Within PBEsol, SrTi2Ir3 (P4/mmm) (remark: without LO-TO splitting) is found to have a highest zone-center phonon of 326 cm-1. CoNi3Cu2In2 (Fmmm) was studied in r²SCAN, where its formation energy equals 0.02 eV/atom. Li6YLuAs4 (C2/m) (biaxial ε∥ = +3%, (100) plane) was studied in PET-OMat-S (machine-learned potential), where its lowest optical phonon at the zone centre (negative if imaginary) equals 74.13 cm⁻¹. Cs2LiInF6 (P-3m1) was studied in r²SCAN (remark: doubtful), where its hole mass (harmonic mean over directions) equals 5.904 m_e. Within MS-PBEl, Cr4Ru (I4/m) (+1% biaxial strain in the (001) plane) is found to have a volume of 11.9 Å³/atom. MgBe2S3 (Cc) was studied in PBEsol, where its volume equals 16.6 Å³/atom. Ge5SiN8 (F-43m) (-0.75% biaxial strain in the (111) plane) was studied in PBEsol, where its volume equals 9.6 Å³/atom. SrYAl4 (F-43m) (biaxial ε∥ = +1%, (110) plane) was studied in r²SCAN, where its volume equals 21.9 Å³/atom. Within HSE06, Mg2Zn2S3Se (Cmm2) is found to have a density of 3.325 g/cm³, a mean distance to the nearest neighbour of 2.403 Å, a lattice constant a of 7.916 Å, a lattice constant b of 7.944 Å, a lattice constant c of 5.630 Å and a mean distance from Mg to its 4 nearest neighbours of 2.469 Å. Within r²SCAN, β-Ga2O3 (biaxial ε∥ = -3%, (001) plane) is found to have a volume of 10.2 Å³/atom. Experiment gives unstrained Ga2O3 (C2/m) a volume of 10.44 Å³/atom (273 K, diffraction). Al4GaAs5 (Imm2) was studied in AM05 (remark: doubtful), where its electron effective mass equals 0.32 m_e. Within WC, Li3Au (Fm-3m) is found to have a formation energy of -0.39 eV/atom. Within GFN1-xTB (tight binding), InAl4PAs4 (R3m) (biaxial ε∥ = +1%, (0001) plane) is found to have an energy relative to the unstrained cell of 1.578 meV/atom and a mean in-plane stress, positive in tension of 1.113 GPa. Within HSE06, InGaAl2O6 (R-3) (+1% axial strain along [0001] at fixed cross-section) is found to have a calculated smallest direct gap of 5.138 eV. BaBi2O6 (P-31m) was studied in RS-DDH, where its calculated band gap equals 3.34 eV. Measurements on BaBi2O6 (P-31m) find an optical gap of 1.93 eV (diffuse reflectance). TaW6 (R-3m) was studied in LDA+SOC, where its calculated band gap equals 0.00 eV.